Computed values

[r2SCAN] tetragonal As1 Pd5 Tl1 [P4/mmm, no. 123]: highest mode slope = 3.7 cm-1/GPa, highest mode Gruneisen parameter = 2.50, least Gruneisen parameter of modes from 50 cm-1 = 2.09, bulk modulus = 152 GPa
[r2SCAN] L10 NiCu: highest mode slope = 3.3 cm-1/GPa, highest mode Gruneisen parameter = 2.17, least Gruneisen parameter of modes from 50 cm-1 = 1.84, bulk modulus = 192 GPa
[r2SCAN] wurtzite InN [P63mc]: highest mode slope = 5.5 cm-1/GPa, highest mode Gruneisen parameter = 1.34, least Gruneisen parameter of modes from 50 cm-1 = -0.7, bulk modulus = 140 GPa [expt.: bulk modulus 140 GPa (wurtzite, 300 K, adiabatic, derived from measured elastic constants)]
[r2SCAN] triclinic Ga7 In1 O12 [P-1, no. 2]: highest mode slope = 5.2 cm-1/GPa, highest mode Gruneisen parameter = 1.17, least Gruneisen parameter of modes from 50 cm-1 = -0.95, bulk modulus = 173 GPa
[r2SCAN] rhombohedral Bi1 O3 Zn1 [R3, no. 146]: highest mode slope = 6.3 cm-1/GPa, highest mode Gruneisen parameter = 1.39, least Gruneisen parameter of modes from 50 cm-1 = 0.02, bulk modulus = 129 GPa
[r2SCAN] hexagonal B1 La1 Ni4 [P6/mmm, no. 191]: highest mode slope = 5.4 cm-1/GPa, highest mode Gruneisen parameter = 1.44, least Gruneisen parameter of modes from 50 cm-1 = 0.2, bulk modulus = 154 GPa
[r2SCAN] cubic Co16 Sc6 Si7 [Fm-3m, no. 225]: highest mode slope = 4.9 cm-1/GPa, highest mode Gruneisen parameter = 1.80, least Gruneisen parameter of modes from 50 cm-1 = 0.89, bulk modulus = 162 GPa
[r2SCAN+rVV10] trigonal Hg4 Mg1 S5 [P3m1, no. 156]: highest mode slope = 7.7 cm-1/GPa, highest mode Gruneisen parameter = 1.25, least Gruneisen parameter of modes from 50 cm-1 = -2.3, bulk modulus = 61 GPa
[r2SCAN] cubic Cr4 Ga1 Ni1 S8 [F-43m, no. 216]: highest mode slope = 7.3 cm-1/GPa, highest mode Gruneisen parameter = 1.72, least Gruneisen parameter of modes from 50 cm-1 = 0.0, bulk modulus = 93 GPa
[r2SCAN] orthorhombic Au1 Ba1 [Pnma, no. 62]: highest mode slope = 4.7 cm-1/GPa, highest mode Gruneisen parameter = 1.60, least Gruneisen parameter of modes from 50 cm-1 = 1.0, bulk modulus = 34 GPa
[r2SCAN] monoclinic Pd5 Se1 [C2/m, no. 12]: highest mode slope = 2.8 cm-1/GPa, highest mode Gruneisen parameter = 2.07, least Gruneisen parameter of modes from 50 cm-1 = 1.7, bulk modulus = 156 GPa
[r2SCAN] rhombohedral B6 Ga1 O18 Sr6 Y1 [R-3, no. 148]: highest mode slope = 6.7 cm-1/GPa, highest mode Gruneisen parameter = 0.46, least Gruneisen parameter of modes from 50 cm-1 = -0.08, bulk modulus = 89 GPa
[r2SCAN] cubic Ag1 Cr2 S4 [Fd-3m, no. 227]: highest mode slope = 6.6 cm-1/GPa, highest mode Gruneisen parameter = 1.54, least Gruneisen parameter of modes from 50 cm-1 = -0.2, bulk modulus = 87 GPa
[r2SCAN+rVV10] MgTe [F-43m]: highest mode slope = 9.5 cm-1/GPa, highest mode Gruneisen parameter = 1.51, least Gruneisen parameter of modes from 50 cm-1 = 1.51, bulk modulus = 39 GPa
[r2SCAN] LiMg(NH3)2(BH4)3 [P63/m]: highest mode slope = -1.3 cm-1/GPa, highest mode Gruneisen parameter = -0.01, least Gruneisen parameter of modes from 50 cm-1 = -0.75, bulk modulus = 18 GPa
[r2SCAN+rVV10] cubic Cd1 Hg3 Te4 [P-43m, no. 215]: highest mode slope = 6.8 cm-1/GPa, highest mode Gruneisen parameter = 2.00, least Gruneisen parameter of modes from 50 cm-1 = 1.5, bulk modulus = 43 GPa
[r2SCAN] Ca2MgAsP [Cmc21]: highest mode slope = 9.2 cm-1/GPa, highest mode Gruneisen parameter = 1.31, least Gruneisen parameter of modes from 50 cm-1 = 0.3, bulk modulus = 50 GPa
[r2SCAN] C40 HfSn2: highest mode slope = 2.8 cm-1/GPa, highest mode Gruneisen parameter = 1.66, least Gruneisen parameter of modes from 50 cm-1 = 1.4, bulk modulus = 101 GPa
[r2SCAN] orthorhombic Au1 Ca1 In2 [Cmcm, no. 63]: highest mode slope = 5.8 cm-1/GPa, highest mode Gruneisen parameter = 2.08, least Gruneisen parameter of modes from 50 cm-1 = 1.5, bulk modulus = 64 GPa
[r2SCAN] orthorhombic Sn2 Zr1 [Fddd, no. 70]: highest mode slope = 3.5 cm-1/GPa, highest mode Gruneisen parameter = 1.48, least Gruneisen parameter of modes from 50 cm-1 = 0.9, bulk modulus = 92 GPa
[r2SCAN] o-MgB12C2: highest mode slope = 6.1 cm-1/GPa, highest mode Gruneisen parameter = 1.15, least Gruneisen parameter of modes from 50 cm-1 = 0.2, bulk modulus = 234 GPa
[r2SCAN] V2GaC [P63/mmc]: highest mode slope = 3.8 cm-1/GPa, highest mode Gruneisen parameter = 1.02, least Gruneisen parameter of modes from 50 cm-1 = 1.02, bulk modulus = 189 GPa
[r2SCAN] cubic As3 Ga4 N1 [P-43m, no. 215]: highest mode slope = 8.4 cm-1/GPa, highest mode Gruneisen parameter = 1.68, least Gruneisen parameter of modes from 50 cm-1 = -0.9, bulk modulus = 88 GPa
[r2SCAN] orthorhombic B1 Co1 Mo1 [Pnma, no. 62]: highest mode slope = 3.1 cm-1/GPa, highest mode Gruneisen parameter = 1.70, least Gruneisen parameter of modes from 50 cm-1 = 1.49, bulk modulus = 328 GPa
[r2SCAN] RuO2 [P42/mnm]: highest mode slope = 5.0 cm-1/GPa, highest mode Gruneisen parameter = 1.85, least Gruneisen parameter of modes from 50 cm-1 = -2.9, bulk modulus = 261 GPa [expt.: bulk modulus 270 GPa (single crystal, high-pressure single-crystal X-ray diffraction)]
[r2SCAN+rVV10] 2H-MoTe2 [P63/mmc]: highest mode slope = 2.2 cm-1/GPa, highest mode Gruneisen parameter = 0.25, least Gruneisen parameter of modes from 50 cm-1 = 0.16, bulk modulus = 34 GPa [expt.: bulk modulus 39.41 GPa (powder, synchrotron X-ray diffraction in a diamond anvil cell)]
[r2SCAN] minium (lead tetroxide): highest mode slope = 6.7 cm-1/GPa, highest mode Gruneisen parameter = 0.55, least Gruneisen parameter of modes from 50 cm-1 = -2.4, bulk modulus = 46 GPa
[r2SCAN] cubic Cu7 La1 O12 [Im-3, no. 204]: highest mode slope = 4.4 cm-1/GPa, highest mode Gruneisen parameter = 1.47, least Gruneisen parameter of modes from 50 cm-1 = 0.56, bulk modulus = 202 GPa
[r2SCAN] tetragonal Ge2 Ir2 Sr1 [I4/mmm, no. 139]: highest mode slope = 3.7 cm-1/GPa, highest mode Gruneisen parameter = 1.48, least Gruneisen parameter of modes from 50 cm-1 = 0.94, bulk modulus = 97 GPa
[r2SCAN+rVV10] tetragonal selenium(IV) oxide [P42/mbc, no. 135]: highest mode slope = -1.4 cm-1/GPa, highest mode Gruneisen parameter = -0.04, least Gruneisen parameter of modes from 50 cm-1 = -0.25, bulk modulus = 29 GPa
[r2SCAN] Ta3N5 [Cmcm]: highest mode slope = 4.9 cm-1/GPa, highest mode Gruneisen parameter = 1.42, least Gruneisen parameter of modes from 50 cm-1 = -4.47, bulk modulus = 259 GPa
[r2SCAN+rVV10] SbSe [P-3m1]: highest mode slope = 1.1 cm-1/GPa, highest mode Gruneisen parameter = 0.16, least Gruneisen parameter of modes from 50 cm-1 = -0.09, bulk modulus = 29 GPa